| Formula | Symmetry | Method | Remark | Result | experiment |
|---|---|---|---|---|---|
| monoclinic SrMn(PO<sub>4</sub>)<sub>2</sub> | C2/m | r²SCAN+U | - | largest atomic magnetic moment 2.54 μ_B; magnetization 0.00 T; FM stabilisation energy against the most favourable competing order -5 meV per magnetic atom | - |
| tetragonal Sr<sub>2</sub>FeRuO<sub>6</sub> | P4/mmm | r²SCAN+U | - | largest atomic magnetic moment 3.86 μ_B; magnetization 0.00 T; abs((N_↑ − N_↓)/(N_↑ + N_↓)) at E<sub>F</sub> 0.0 %; FM stabilisation energy against the most favourable competing order -67.1 meV per magnetic atom | - |
| cubic CaMn<sub>4</sub>Pd<sub>3</sub>O<sub>12</sub> | Im-3 | DFT (PBE) | - | largest atomic magnetic moment 2.33 μ_B; magnetization 0.00 T; FM stabilisation energy against the most favourable competing order -67.9 meV per magnetic atom | - |
| CdMn2O4 | I41/a | DFT (PBE) | - | largest atomic magnetic moment 3.11 μ_B; magnetization 0.00 T; FM stabilisation energy against the most favourable competing order -41 meV per magnetic atom | - |
| monoclinic Co<sub>2</sub>CrCl<sub>6</sub> | C2/m | r²SCAN+U+rVV10 | the magnetic order is undecided | largest atomic magnetic moment 3.46 μ_B; magnetization 0.00 T; FM stabilisation energy against the most favourable competing order -4 meV per magnetic atom | - |
| triclinic CsNiF<sub>6</sub> | P-1 | r²SCAN+U | - | largest atomic magnetic moment 2.15 μ_B; magnetization 0.45 T | - |
| cubic Laves phase LuCo2 | Fd-3m | DFT (PBE) | - | largest atomic magnetic moment 1.18 μ_B; magnetization 0.51 T; abs((N_↑ − N_↓)/(N_↑ + N_↓)) at E<sub>F</sub> 65 %; FM stabilisation energy against the most favourable competing order 30.3 meV per magnetic atom | - |
| monoclinic BiMnSe<sub>2</sub>Br | C2/m | r²SCAN+rVV10 | - | largest atomic magnetic moment 4.42 μ_B; magnetization 0.00 T; FM stabilisation energy against the most favourable competing order -26.5 meV per magnetic atom | - |
| KFeP | P4/nmm | DFT (r2SCAN) | - | largest atomic magnetic moment 2.63 μ_B; FM stabilisation energy against the most favourable competing order -241 meV per magnetic atom | - |
| LaMn2Ge2 | I4/mmm | DFT (r2SCAN) | - | largest atomic magnetic moment 3.72 μ_B; magnetization 0.00 T; abs((N_↑ − N_↓)/(N_↑ + N_↓)) at E<sub>F</sub> 0.0 %; FM stabilisation energy against the most favourable competing order -113 meV per magnetic atom | ordered moment 3.13 μB (for Mn, roughly, the total of in-plane spiral and ferromagnetic components, at 28 K, by neutron diffraction, on a powder), saturation moment per atom 0.62 μB (single crystal, 0 K, magnetization) |
| cubic Cd<sub>2</sub>CrO<sub>4</sub> | Fd-3m | r²SCAN+U | the magnetic order is undecided | largest atomic magnetic moment 1.57 μ_B; magnetization 0.26 T; FM stabilisation energy against the most favourable competing order 0.0 meV per magnetic atom | - |
| tetragonal MnNiGe | P4/nmm | r²SCAN+rVV10 | - | largest atomic magnetic moment 3.43 μ_B; magnetization 0.93 T; abs((N_↑ − N_↓)/(N_↑ + N_↓)) at E<sub>F</sub> 5 %; FM stabilisation energy against the most favourable competing order 12 meV per magnetic atom | - |
| KMnBr2Cl2 | R3 | DFT (PBE) | - | largest atomic magnetic moment 3.41 μ_B; magnetization 0.00 T; FM stabilisation energy against the most favourable competing order 0.0 meV per magnetic atom | - |
| rhombohedral Cu<sub>3</sub>CrF<sub>12</sub> | R-3c | r²SCAN+U | - | largest atomic magnetic moment 1.63 μ_B; magnetization 0.46 T | - |
| tetragonal LaMnAl | P4/nmm | DFT (r2SCAN) | - | largest atomic magnetic moment 3.95 μ_B; magnetization 0.00 T; abs((N_↑ − N_↓)/(N_↑ + N_↓)) at E<sub>F</sub> 0.0 %; FM stabilisation energy against the most favourable competing order -48 meV per magnetic atom | - |
| orthorhombic FeOsCl<sub>8</sub> | Cmcm | r²SCAN+U+rVV10 | - | largest atomic magnetic moment 3.83 μ_B; magnetization 0.00 T; FM stabilisation energy against the most favourable competing order -37 meV per magnetic atom | - |